Computed values

According to GW (G0W0 from r2SCAN), NaCd4P3 (R-3m) has a calculated least direct gap of 0.68 eV, a calculated band gap with spin-orbit coupling of 0.66 eV and a calculated least direct gap with spin-orbit coupling of 0.66 eV. As measured, NaCd4P3 (R-3m) has a band gap of 1.0 eV (nanostructure, diffuse reflectance). At the GW (G0W0 from HSE06) level, Cu2HgSnTe2S2 (C2) shows a calculated least direct gap of 0.66 eV. At the G0W0 from PBE level, tetragonal scheelite BiVO4 (at the r²SCAN equilibrium geometry) shows a calculated least direct gap of 3.40 eV. At the r2SCAN level, Ba3Pu2O5S2 (Cmcm) shows a calculated least direct gap of 0.91 eV. At the GW (G0W0 from r2SCAN) level, Ca4V2O9 (P-3c1) shows a calculated least direct gap of 3.74 eV. At the HSE06 level, Ba2CmTiO6 (Fm-3m) shows a calculated least direct gap of 1.29 eV. At the G0W0 from r2SCAN level, Ba2ZnV2O8 (P21/c) (at the r²SCAN equilibrium geometry) shows a calculated least direct gap of 5.73 eV. According to HSE06, a random alloy of In1.25Sc0.75O3 (Ia-3) has a calculated least direct gap of 3.80 eV and a calculated gap bowing of -0.09 eV. At the G0W0 from HSE06 level, enargite-type Cu3PS4 (at the r²SCAN equilibrium geometry) shows a calculated least direct gap of 2.63 eV. According to GW (G0W0 from r2SCAN), Cu2SiSe2S (Cmc21) has a calculated least direct gap of 2.05 eV, a calculated band gap with spin-orbit coupling of 1.87 eV and a calculated least direct gap with spin-orbit coupling of 2.03 eV. At the G0W0 from r2SCAN, plus r2SCAN's shift by spin-orbit coupling level, Pb3BiV3O12 (Cc) (at the r²SCAN equilibrium geometry) shows a calculated least direct gap of 4.05 eV. At the r2SCAN level, BaSc3(BO3)4 (R32) shows a calculated least direct gap of 0.15 eV.